DFT results

- Hf4CN3 (No. 221): PBE DOS near E_F (about ±0.4 eV) 0.252 states/eV per atom
- ZrNBr (Pmmn), sheet, 1 layer: HSE06@PBE theoretical bandgap 3.14 eV
- rh-indium oxide, (0001) facet, 4.9 Å thick film: PBE+D3(BJ) valence band maximum below the vacuum level 5.57 eV [expt.: In2O3 (Ia-3): ionisation energy = 8.15 eV]
- Au3Cu3Sn2 (Amm2), neutral Au-on-Cu antisite (11-fold site), 32-atom cell: PBEsol DOS near E_F (about ±0.4 eV) 0.280 states/eV per atom
- Ga4Se3Te3 (No. 8): r2SCAN+D3(BJ) DOS near E_F (about ±0.4 eV) 0.218 states/eV per atom
- Sn2Ag3Li3 (No. 47), cadmium replacing lithium (next to 6 Ag, 2 Li and 4 Sn), 1 out of 12: PBE DOS near E_F (about ±0.4 eV) 0.298 states/eV per atom
- Hf2SSe2Te (P3m1), neutral Se-on-Te antisite, 24-atom cell, from the pure elements: PBE+D3(BJ) E_form -0.79 eV
- YSc4N5 (No. 12), (100) facet, 14.1 Å thick film: r2SCAN electron affinity χ 3.31 eV
- TaVC2 (No. 166), (11-20) facet, 9.2 Å thick film: PBE E_vac − E_F 4.12 eV
- Pt5S2Se8 (No. 1), neutral sulfur vacancy (site 1 of 2), 30-atom cell, μ_i = μ_i(pure element): rVV10 E_form 1.83 eV
- trigonal Se (P3221), Sb substituting for Se, 1 in 27: PBE+D3(BJ) (remark: doubtful) ΔE_sub -0.14 eV
- ZrHf2Se6 (No. 12), 2D sheet, number of layers: 2: PET-MAD-S 1.6+D3(BJ) (machine-learned potential) cleavage energy E_cl 0.34 J/m2
- hexagonal iron germanide, (10-10) facet, 10.0 Å thick film: PBE E_surf 1.45 J/m2
- Zr4CN3 (No. 166), neutral antisite nitrogen on the carbon sublattice, 32-atom cell, μ_i = μ_i(pure element): PBEsol (remark: doubtful: it includes the strain energy of another functional's geometry) E_form -1.90 eV
- rutile TiO2 (P42/mnm), H substituting for O, 1 in 16: r2SCAN net spin magnetic moment per cell 1 μ_B, highest spin moment of any atom 0.182 μ_B
- VTaC (No. 164): PBEsol DOS near E_F (about ±0.4 eV) 0.474 states/eV per atom
- tantalum nitride, slab model of the (10-10) surface, roughly 8 Å in thickness, outermost Ta sites occupied by W: PBE E_vac − E_F 4.49 eV
- galena (lead sulfide) (No. 225), arsenic replacing sulfur, 1 out of 16: PBEsol ΔE_sub 1.66 eV
- Pd5Sr (No. 191): r2SCAN a-axis lattice constant 5.420 angstrom, cell length c 4.393 angstrom [expt.: a = 5.411, c = 4.416 Å (diffraction)]
- SnSiO4 (No. 113), (100) facet, 4.5 Å thick film: PBE electron affinity χ 5.34 eV
- β-brass (CuZn) (Pm-3m), Fe substituting for Cu, 6.25% Fe: PBEsol a-axis lattice constant 2.902 angstrom, average bond length at the dopant site (8 nearest neighbors) 2.503 angstrom, relative change in volume per atom -0.388 %
- Ti2VPt (Fm-3m), Zn substituting for Pt, 1 in 8: PBEsol a-axis lattice constant 6.169 angstrom, average bond length at the dopant site (8 nearest neighbors) 2.650 angstrom, relative change in volume per atom 0.262 %
- AgThPO (No. 129): PBEsol mean atomic volume 16.8 Å³/atom
- Zr4C3N (No. 166), fluorine replacing nitrogen, 1 out of 4: PBE a-axis lattice constant 3.329 angstrom, cell length c 32.45 angstrom, average bond length at the dopant site (6 nearest neighbors) 2.476 angstrom, relative change in volume per atom 1.023 %